* tetragonal AuCu₄ (I4/m): HSE06 (remark: without LO-TO splitting) top zone-centre optical mode 195 cm-1
* orthorhombic BeCdZn₂S₄ (Amm2): r2SCAN (remark: without LO-TO splitting) top zone-centre optical mode 485 cm-1
* NiAs-type BaO, uniaxial strain ε = -1.2% along [1-100]: rigid-ion Morse (force field) (remark: without LO-TO splitting) top zone-centre optical mode 465 cm-1 [experimental value: unstrained BaO (Fm-3m): highest zone-centre phonon 146 cm⁻¹ (infrared TO mode)]
* 2H-WS2 (P63/mmc), +2% biaxial strain in the (0001) plane: r2SCAN+D3(BJ) (remark: without LO-TO splitting) top zone-centre optical mode 433 cm-1 [experimental value: unstrained WS2 (P63/mmc): highest zone-centre phonon 438.3 cm⁻¹ (powder, 300 K, infrared reflectance)]
* hexagonal LaCuTe (P-6m2): PBEsol (remark: without LO-TO splitting) top zone-centre optical mode 203 cm-1
* orthorhombic TiIr (Cmmm), biaxial ε_∥ = -0.75%, (001) plane: MACE-MPA-0 (machine-learned potential) (remark: without LO-TO splitting) top zone-centre optical mode 289 cm-1
* zinc-blende InP, [001], [110] shear strain component = +5.4%: MACE-MPA-0 (machine-learned potential) (remark: without LO-TO splitting) top zone-centre optical mode 289 cm-1 [experimental value: unstrained InP (zincblende, F-43m): highest zone-centre phonon 308.2 cm⁻¹ (4.2 K, quoted from earlier work)]
* monoclinic Zn₅NiO₆ (C2/m), [100], [010] shear strain component = +1.5%: rigid-ion Morse (force field) (remark: without LO-TO splitting) top zone-centre optical mode 724 cm-1
* Cd2SeTe (P3m1): Stillinger-Weber (force field) (remark: without LO-TO splitting) top zone-centre optical mode 245 cm-1
* trigonal BTe (P-3m1): rev-vdW-DF2 (remark: without LO-TO splitting) top zone-centre optical mode 990 cm-1
* orthorhombic NbNi₃ (Pmmn): PBEsol (remark: without LO-TO splitting) top zone-centre optical mode 271 cm-1
* cubic YZrF₆ (Fm-3m), uniaxial strain ε = +0.5% along [110]: PET-OMAD-S (machine-learned potential) (remark: without LO-TO splitting) top zone-centre optical mode 573 cm-1
* monoclinic Ce₃Tl₃Se₂STe₃ (Cm): PET-OMat-S (machine-learned potential) (remark: without LO-TO splitting) top zone-centre optical mode 189 cm-1
* tetragonal SrCuAsF (P4/nmm), [100], [001] shear strain component = +1.12%: r2SCAN (remark: without LO-TO splitting) top zone-centre optical mode 295 cm-1
* V3As (Pm-3n), on the lattice of V3P: r2SCAN (remark: without LO-TO splitting) top zone-centre optical mode 344 cm-1
* BiNbO4 (I41/a): SevenNet-0 (machine-learned potential) (remark: without LO-TO splitting) top zone-centre optical mode 736 cm-1 [experimental value: BiNbO4 (Pnna): highest zone-centre phonon 894 cm⁻¹ (powder, Raman scattering at room temperature)]
* rhombohedral NaLi₂BiI₆ (R3): PET-OMat-S (machine-learned potential) (remark: without LO-TO splitting) top zone-centre optical mode 196 cm-1
* orthorhombic Si₇C (Amm2), [100], [001] shear strain component = +3.38%: PBEsol (remark: without LO-TO splitting) top zone-centre optical mode 628 cm-1
* Lu3Zr (Pm-3m), on the lattice of Sc3Zr: SOGGA (remark: without LO-TO splitting) top zone-centre optical mode 151 cm-1
* hexagonal NaBrF₂ (P6₃/mmc): PBEsol (remark: without LO-TO splitting) top zone-centre optical mode 521 cm-1
* ZrCuGe2 (P4/nmm): MACE-MPA-0 (machine-learned potential) (remark: without LO-TO splitting) top zone-centre optical mode 232 cm-1
* hexagonal SiO₂ (P6₃22), [11-20], [1-100] shear strain component = +1.12%: r2SCAN+D4 (remark: without LO-TO splitting) top zone-centre optical mode 1258 cm-1 [experimental value: unstrained SiO2 (P42/mnm): highest zone-centre phonon 966.2 cm⁻¹ (Raman)]
* Ga2S2Te (I41md), +1.5% uniaxial strain along [100]: PBEsol (remark: without LO-TO splitting) top zone-centre optical mode 375 cm-1
* tetragonal ScRh₂PtB (P4/mmm), at the lattice parameters of ScRh₂NiB: PBEsol (remark: without LO-TO splitting) top zone-centre optical mode 918 cm-1
* ZnHg3TeSe3 (Cm): PET-OMat-S (machine-learned potential) (remark: without LO-TO splitting) top zone-centre optical mode 186 cm-1
* NaLiS (P42/mmc): PET-MAD-S 1.6 (machine-learned potential) (remark: without LO-TO splitting) top zone-centre optical mode 363 cm-1
* monoclinic MoAs₂ (C2/m), [001], [010] shear strain component = +2.25%: r2SCAN (remark: without LO-TO splitting) top zone-centre optical mode 303 cm-1
* VTi2SiC4 (P3m1): PBEsol (remark: without LO-TO splitting) top zone-centre optical mode 776 cm-1
* tetragonal VMo₂W₃ (P4/mmm): HSE06 (remark: without LO-TO splitting) top zone-centre optical mode 339 cm-1
* tetragonal HfTi₃C₂N₂ (P4/mmm): SevenNet-0 (machine-learned potential) (remark: without LO-TO splitting) top zone-centre optical mode 639 cm-1
* trigonal MgScTi (P3m1), at the lattice parameters of MgScZr: r2SCAN (remark: without LO-TO splitting) top zone-centre optical mode 224 cm-1
* hexagonal ZrTe₂ (P6₃mc): rVV10 (remark: without LO-TO splitting) top zone-centre optical mode 208 cm-1